Hf₃Zr₃PdSb₂ (P6̄2m, No. 189) was studied in r2SCAN, where its cell volume per atom equals 21.6 Å³ per atom.
Within PBEsol, URh₂Si₂ (Fmmm, No. 69) (under biaxial strain of +1.5% in the (110) plane) is found to have a cell volume per atom of 16.1 Å³ per atom. In experiments on unstrained URh2Si2 (I4/mmm), the volume is 16.10 Å³/atom (diffraction).
PtCu (P2₁3, No. 198) was studied in r2SCAN, where its cell volume per atom equals 13.8 Å³ per atom.
Fe₉Al₂Ga (C2/m, No. 12) (Immm ordering) was studied in PBEsol, where its cell volume per atom equals 11.4 Å³ per atom.
Within PBEsol, ordered SrHf₀.₅Ti₀.₅O₃ (Fm3̄m, No. 225) (10 GPa) is found to have a cell volume per atom of 12.2 Å³ per atom.
C₄H₆N₄O₃Se₂ (P1̄, No. 2) (under biaxial strain of -0.8% in the (100) plane) was studied in r2SCAN+D3(BJ), where its cell volume per atom equals 11.0 Å³ per atom.
BS (P3̄m1, No. 164) was studied in r2SCAN+D4, where its cell volume per atom equals 13.9 Å³ per atom.
Within rev-vdW-DF2, HP1-SiS₂ is found to have a cell volume per atom of 22.6 Å³ per atom. Experiment gives SiS2 (I-42d) a volume of 21.34 Å³/atom (diffraction).
Within SCAN+rVV10, CSe₂ (P4₂/mnm, No. 136) (4.5 GPa) is found to have a cell volume per atom of 22.6 Å³ per atom.
Within BEEF-vdW, Au6InGe (I4/mmm) is found to have a cell volume per atom of 19.6 Å³ per atom.
Within PET-OMat-S (machine-learned potential), AgCuIn₄ (C2/m, No. 12) is found to have a cell volume per atom of 22.2 Å³ per atom.
Within LDA, Si2BiO3 (Cmcm) is found to have a cell volume per atom of 17.5 Å³ per atom.